GW (G0W0@r2SCAN) predicts that a P_{In}⁰ center (site 1 of 3) in monoclinic InAlP2 (Cm) (36-atom cell) (remark: doubtful) has a theoretical largest eigenvalue gap in the neighborhood of the Fermi level of 1.049 eV. In the lab, Al0.5In0.5P (alloy, F-43m) shows a smallest direct gap of 2.69 eV (film, 5 K).
r2SCAN+D3(BJ)+SOC predicts that a H_{i}⁰ center in tetragonal Zr2PtGa2 (P4/mbm) (30-atom cell) has an electronic density of states near the Fermi level (within about 0.4 eV) of 0.330 states/eV per atom.
HSE06 predicts that trigonal Ba3ScZr2O9 (P-3m1) has an electronic density of states near the Fermi level (within about 0.4 eV) of 0.459 states/eV per atom.
r²SCAN gives a V_{Li}⁰ center (site 3 of 3) in monoclinic Li3LaAt6 (C2) (30-atom cell, from the pure elements) an E_f of 3.07 eV.
LDA predicts that a Zn_{In} center (4-fold site) in rhombohedral In2Ga2N3As (R3m) (1 in 8) (remark: doubtful: it includes the strain energy of another functional's geometry) has a substitution energy E_sub of -0.14 eV.
PET-OMat-S (machine-learned potential) predicts that the (11-20) surface of Ag2Cu7 (P-31m) (6.8 Å film) has a surface energy of 1.27 J/m2.
HSE06 predicts that monoclinic TlIn2N3O6 (C2) (remark: doubtful: it includes the strain energy of another functional's geometry) has a TlNO2–InNO2 mixing energy (P3121 endmembers as reference) of -2.137 meV/atom.
r²SCAN gives monoclinic Hf3TiRh4Si4 (Pm) an average distance from Ti to its 11 nearest neighbors of 2.843 Å and an average distance from Hf to its 11 nearest neighbors of 2.873 Å.
HSE06 gives TaNbN (P-3m1) an electronic density of states near the Fermi level (within about 0.4 eV) of 0.327 states/eV per atom.
PBEsol+D3 gives a Ba_{K} center in orthorhombic RbK2I3 (Immm) (1 in 10) (remark: doubtful: it includes the strain energy of another functional's geometry) a substitution energy E_sub of 1.00 eV.
HSE06 gives the (100) surface of Ge2C (I-4m2) (3.5 Å film) (remark: doubtful: it includes the strain energy of another functional's geometry) a surface energy of 1.14 J/m2.
HSE06+D3(BJ) gives a 2D slab of monoclinic PtPdSe4 (C2/m) (1 layer) a theoretical VBM–CBM gap of 1.16 eV.